When Bi4 Sb2 Se3 Te6 (No. 156) is calculated with HISS, the theoretical widest gap near the Fermi level is 0.773 eV and the theoretical gap between filled and empty levels is 0.773 eV.
When a lead atom occupying an indium lattice site (PbIn) (site 3 of 4) in In4 N8 Sc1 Y3 (No. 8) (1 out of 8) is calculated with HSE06, the theoretical widest gap near the Fermi level is 0.623 eV and the theoretical gap between filled and empty levels is 0.000 eV.
Measurements on Cd2 Se3 Zn1 (alloy, P63mc) find a band gap of 1.99 eV (295 K, photoluminescence). When Cd2 Se3 Zn1 (No. 44) is calculated with HSE06, the theoretical widest gap near the Fermi level is 1.673 eV and the theoretical gap between filled and empty levels is 1.673 eV.
Measurements on undoped Mg2PN3 (Cmc21) find a band gap of 5.3 eV (powder, N K-edge X-ray emission and absorption spectroscopy). When a lead atom occupying a phosphorus lattice site (PbP) in wurtzite-derived Mg2PN3 (1 out of 8) is calculated with GGA-PBEsol, the theoretical widest gap near the Fermi level is 2.703 eV and the theoretical gap between filled and empty levels is 0.000 eV.
When undoped BaSnO3 (perovskite, Pm-3m) is measured, the band gap is 3.1 eV. When a neutral Ba interstitial in cubic BaSnO3 (Pm-3m) (40-atom cell) is calculated with HSE06, the theoretical widest gap near the Fermi level is 2.171 eV and the theoretical gap between filled and empty levels is 0.000 eV.
When S substituting for O in CsRb2IrO4 (I-4m2) (1 in 16) is calculated with HISS, the theoretical widest gap near the Fermi level is 2.093 eV, the theoretical gap between filled and empty levels is 2.093 eV, the net spin moment of the cell is 8 μB and the largest spin moment on one atom is 0.843 μB.
As measured, Bi2Se2Te (alloy, R-3m) has a band gap of 0.25 eV (ARPES at 10-80 K). We ran DSH on skippenite (Bi2Se2Te) and found that its theoretical widest gap near the Fermi level is 1.162 eV and its theoretical gap between filled and empty levels is 1.162 eV.
When Ni2 O4 Si1 (Pnma) is measured, the ordered moment is 2.08 μB (for Ni, 2 K, neutron powder diffraction). When Ni2 O4 Si1 (No. 227) is calculated with HSE06, the theoretical widest gap near the Fermi level is 4.671 eV, the theoretical gap between filled and empty levels is 4.671 eV and the largest spin moment on one atom is 1.742 μB.
We ran GGA-PBEsol on Cd1 Mg1 Se2 (No. 156) and found that its theoretical widest gap near the Fermi level is 1.093 eV and its theoretical gap between filled and empty levels is 1.093 eV.
Experiment gives In1 O3 Y1 (P63cm) a band gap of 3.8 eV (powder, diffuse reflectance edge). We ran TASK on In1 O3 Y1 (No. 185) and found that its theoretical widest gap near the Fermi level is 3.561 eV and its theoretical gap between filled and empty levels is 3.561 eV.
In experiments on undoped NiMoO4 (C2/m), the band gap is 2.2 eV. We ran HSE03 on N substituting for O (site 3 of 5) in α-NiMoO4 (C2/m) (6.25% N) and found that its theoretical widest gap near the Fermi level is 1.352 eV, its theoretical gap between filled and empty levels is 1.343 eV, its net spin moment of the cell is 7 μB and its largest spin moment on one atom is 1.707 μB.
We ran r2SCAN0 on Zn substituting for Al in Al2SiS (I-42d) (1 in 32) (remark: doubtful) and found that its theoretical widest gap near the Fermi level is 1.612 eV.
In the lab, undoped ZnAs2 (monoclinic, P21/c) shows a band gap of 1.05 eV (exciton optical spectroscopy). When an indium atom occupying a zinc lattice site (InZn) (site 2 of 2) in monoclinic ZnAs2 (1 out of 16) is calculated with HSE06, the theoretical widest gap near the Fermi level is 0.807 eV and the theoretical gap between filled and empty levels is 0.000 eV.
We ran B3LYP on Be2 F8 Na1 Rb3 (No. 164) and found that its theoretical widest gap near the Fermi level is 9.314 eV and its theoretical gap between filled and empty levels is 9.314 eV.
We ran RS-DDH on Al1 Cl3 (No. 148) and found that its theoretical widest gap near the Fermi level is 8.346 eV and its theoretical gap between filled and empty levels is 8.346 eV.
We ran HSE06 on a chlorine atom occupying an oxygen lattice site (ClO) in Hf2 N2 O1 (No. 139) (1 out of 5) and found that its theoretical widest gap near the Fermi level is 2.581 eV and its theoretical gap between filled and empty levels is 0.000 eV.